Computed values

Task: estimate the HSE06 result for Ba₃SrIr₂O₉ (P3̄m1).
Answer: magnetic moment 0.27 Bohr magnetons per atom

Q: What does PBEsol give for Ir₂CoZn (Cm)?
A: The density of states N(E) averaged over approximately E_F ± 0.4 eV is 0.946 states/eV per atom, the spin polarization near E_F is -18.92 % and the largest single-site spin moment (m_max) is 1.701 μ_B.

Task: estimate the r2SCAN result for v(F)[0] in KCdCO₃F (P6̄c2) (42-atom cell).
Answer: total magnetization of the cell 1 μ_B and largest single-site spin moment (m_max) 0.058 μ_B

Q: What does HISS give for Nb substituting for Ti (site 5 of 5) in Ti5Ga11 (P4mm) (20% Nb)?
A: The density of states N(E) averaged over approximately E_F ± 0.4 eV is 0.242 states/eV per atom.

Task: estimate the PBEsol result for Lu(Y) in delafossite YCuO₂ (R3̄m) (1 in 7).
Answer: calculated largest E_g near the Fermi energy 2.626 eV and calculated occupied-unoccupied gap 2.626 eV
When undoped YCuO2 (phase not stated) is measured, the optical gap is 3.5 eV.

Task: estimate the r2SCAN result for a neutral Fe vacancy (site 2 of 2) in KFeSSe (P2) (48-atom cell).
Answer: mean outward displacement of first-shell atoms from the defect site -0.145 Å and largest displacement magnitude among host-lattice atoms 0.773 Å

Task: estimate the optPBE-vdW result for As(S) in UOS (P4/nmm) (1 in 8) (remark: doubtful: it includes the strain energy of another functional's geometry).
Answer: substitution energy 2.07 eV

Q: What does r2SCAN+SOC give for the Pd₄Au₄Ag (100) surface (I4/mmm) (16.9 Å film)?
A: The density of states N(E) averaged over approximately E_F ± 0.2 eV is 0.637 states/eV per atom.

Task: estimate the r2SCAN result for Ag₂Zn₂AlGaTe₆ (P1).
Answer: average electron effective mass 0.12 mₑ

Q: What does PBEsol+SOC give for SrCa₂Mg₉ (R3̄m)?
A: The density of states N(E) averaged over approximately E_F ± 0.4 eV is 0.620 states/eV per atom.

Task: estimate the rev-vdW-DF2 result for the (0001) surface of TiRh3 (P63/mmc) (10.8 Å film).
Answer: vacuum work function 5.00 eV

Q: What does HLE17 give for Cd(Cr) in MnCrF₅ (C2/c) (25% Cd)?
A: The total magnetization of the cell is 27.97 μ_B and the largest single-site spin moment (m_max) is 4.585 μ_B.

Q: What does HSE06 give for Sr₂NiPt₃SiGe₃ (P4̄m2)?
A: The calculated band gap is 0.00 eV.

Task: estimate the r2SCAN+SOC result for v(C)[0] (site 1 of 2) in Hf₆ZrC₃N₄ (C2/m) (42-atom cell, from the pure elements) (remark: doubtful: it includes the strain energy of another functional's geometry).
Answer: formation energy E_f 2.12 eV

Task: estimate the r2SCAN result for the Ti₂V₃C₄ (001) surface (C2/m) (12.7 Å film).
Answer: surface energy σ 2.38 J/m2

Task: estimate the r2SCAN result for Sb(As) in In₄P₃As (Pmm2) (1 in 4).
Answer: unit cell dimension a 4.229 Å, b 8.464 Å, length of lattice vector c 5.983 Å, mean dopant–neighbour distance over the 4 closest atoms 2.766 Å and per-atom volume change ΔV/V_0 1.369 %

Task: estimate the vdW-DF2 result for As(Si) in SrNiSi₂ (R3̄m) (1 in 16).
Answer: substitution energy -0.07 eV

Q: What does HSE06 give for P substituting for S (6-fold site) in ScTl2BiS4 (P2/m) (1 in 16)?
A: The calculated largest E_g near the Fermi energy is 0.983 eV and the calculated occupied-unoccupied gap is 0.000 eV.

Task: estimate the MACE-MPA-0 (machine-learned potential) result for the MnPt₇Ge₂ (100) surface (I4/mmm) (5.9 Å film).
Answer: surface energy σ 1.61 J/m2

Q: What does WC give for the (001) surface of La2NiAgZn (P21/m) (13.8 Å film) (remark: doubtful: it includes the strain energy of another functional's geometry)?
A: The surface energy σ is 0.99 J/m2.

Q: What does PBEsol give for the Ta₈Zn (100) surface (I4/mmm) (9.6 Å film)?
A: The density of states N(E) averaged over approximately E_F ± 0.2 eV is 0.845 states/eV per atom.

Q: What does HSE06 give for Ca substituting for Lu in Lu2MnSe4 (I41/amd) (1 in 8) (remark: doubtful: it includes the strain energy of another functional's geometry)?
A: The substitution energy is 2.18 eV.

Q: What does HSE06 give for K3Ag3As2 (R-3m) (remark: doubtful: two programs disagree under PBEsol)?
A: The average volume per atom is 28.5 Å^3/atom.
As measured, it has a volume of 27.64 Å³/atom (diffraction).

Task: estimate the r2SCAN+SOC result for N(C) in Hf₄AuC₂S (P6̄m2) (1 in 8) (remark: doubtful: it includes the strain energy of another functional's geometry).
Answer: substitution energy -1.27 eV

Task: estimate the PBEsol+DMFT result for the TiCo₃ (0001) surface (P6₃/mmc) (10.3 Å film).
Answer: largest lasting magnetic moment of any d shell in the paramagnetic regime 0.575 μ_B, largest instantaneous d-shell magnetic moment 1.629 μ_B and m*/m_band 1.857

Q: What does HSE06+D3(BJ) give for F(S) (next to 1 Mo and 2 Nb) in NbMo₂ReS₈ (Pmm2) (1 in 16)?
A: The density of states N(E) averaged over approximately E_F ± 0.4 eV is 0.172 states/eV per atom.

Task: estimate the r2SCAN result for Sb substituting for P (next to 3 Cu and 6 Mn) in La2Cu9Mn3P7 (P-6) (1 in 14) (remark: not the ground state).
Answer: substitution energy 1.29 eV

Q: What does PBEsol give for Y₃PtAl₃Ge₂ (P6̄2m)?
A: The density of states N(E) averaged over approximately E_F ± 0.4 eV is 0.397 states/eV per atom.

Task: estimate the HSE06 result for v(In)[0] (site 2 of 2) in YSc₄In₃N₈ (P2/m) (32-atom cell) (remark: doubtful).
Answer: total magnetization of the cell 3 μ_B

Task: estimate the HSE06 result for the SrMgPtGa₂ (100) surface (Imm2) (4.4 Å film) (remark: doubtful).
Answer: density of states N(E) averaged over approximately E_F ± 0.2 eV 0.508 states/eV per atom

Q: What does HSE06 give for Ge substituting for Bi in Zr6RhBi2 (P-62m) (1 in 6)?
A: The substitution energy is -0.61 eV.

Task: estimate the HSE06 result for SrMgAl₄ (P6/mmm).
Answer: calculated band gap 0.00 eV